## Li<sub>6</sub>AsPO<sub>8</sub> [P23]
rSCAN results
calculated bandgap: 5.35 eV

## LaBiSc2O6 [P-3m1], on the lattice of LaYSc2O6
AM05 results
calculated bandgap: 1.43 eV

## PbGe<sub>9</sub> [Imm2]
RPBE results
calculated bandgap: 0.00 eV

## ZrGeO<sub>4</sub> (zirconium germanate) [I-4m2]
PBE0 results
calculated bandgap: 5.54 eV

## Ga<sub>4</sub>Mn [Im-3m]
RPBE results
calculated bandgap: 0.00 eV
observed: band gap 0 eV (a metal, no gap)

## RuH<sub>3</sub> [R-3c], at 12 GPa
WC results
calculated bandgap: 0.00 eV

## AgNiCu<sub>2</sub> [F-43m]
r²SCAN results
calculated bandgap: 0.00 eV

## ordered Sn<sub>0.125</sub>Si<sub>0.875</sub>C [R3m]
GFN1-xTB (tight binding) results
calculated bandgap: 1.83 eV

## NiCoGeSi [Pm], under biaxial strain of +2% in the (001) plane, other dimensions fixed
LAK results
calculated bandgap: 0.00 eV

## AlGa<sub>2</sub>In<sub>3</sub>AsN<sub>5</sub> [P3m1], at 2 GPa
GGA-PBEsol results
calculated bandgap: 0.00 eV

## MgGeN<sub>2</sub> (magnesium germanium nitride) [R3m], under biaxial strain of -0.8% in the (0001) plane
PBE0@PBE results
calculated bandgap: 2.25 eV
observed: MgGeN2 (Pna21): band gap 4.28 eV (film, optical transmittance)

## SnCdO<sub>2</sub> [P2<sub>1</sub>/m]
mBJ results
calculated bandgap: 1.24 eV

## PbH<sub>2</sub>GeO<sub>4</sub> [I-42d], at 6 GPa
HSE06@PBE results
calculated bandgap: 5.16 eV

## zinc-blende copper(I) chloride, under biaxial strain of -0.75% in the (110) plane
HSE results
calculated bandgap: 2.34 eV
observed: unstrained CuCl (F-43m): band gap 3.4 eV (0 K)

## RbSnClI2 [P4/mmm], at 4 GPa
HSE results
calculated bandgap: 0.00 eV

## ordered Cd<sub>0.25</sub>Hg<sub>0.25</sub>Zn<sub>0.5</sub>S [P3m1], under biaxial strain of +2% in the (10-10) plane, other dimensions fixed
AM05 results
calculated bandgap: 0.64 eV

## ordered AlP<sub>0.375</sub>As<sub>0.625</sub> [P2], keeping the Ga<sub>8</sub>P<sub>3</sub>As<sub>5</sub> lattice
LAK results
calculated bandgap: 2.12 eV

## KTaO<sub>3</sub> (potassium tantalate) [Pm-3m], under biaxial strain of -1.2% in the (001) plane
HSE results
calculated bandgap: 3.13 eV
observed: KTaO3 (Pm-3m): band gap 3.5 eV (n-type)

## γ-CuBr [F-43m], -1% biaxial strain in the (111) plane
HSEsol results
calculated bandgap: 2.02 eV
observed: unstrained CuBr (γ, cubic, F-43m): band gap 3.08 eV (direct, at low temperature)

## ordered In<sub>0.25</sub>Ga<sub>0.75</sub>Te [P3m1]
SCAN results
calculated bandgap: 0.56 eV

## HfSi<sub>2</sub>O<sub>6</sub> [C222], keeping the TiSi<sub>2</sub>O<sub>6</sub> lattice
GGA-PBE results
calculated bandgap: 5.86 eV

## ordered In<sub>0.5</sub>Ga<sub>0.5</sub>Se<sub>0.5</sub>Te<sub>0.5</sub>, 2D sheet, ε<sub>biax</sub> = +1.2% in plane
PBE0@PBE results
calculated bandgap: 1.83 eV

## RhRu<sub>3</sub> [Pmm2]
WC results
calculated bandgap: 0.00 eV

## Li3AsO4 [Pmn21]
HSEsol results
calculated bandgap: 5.97 eV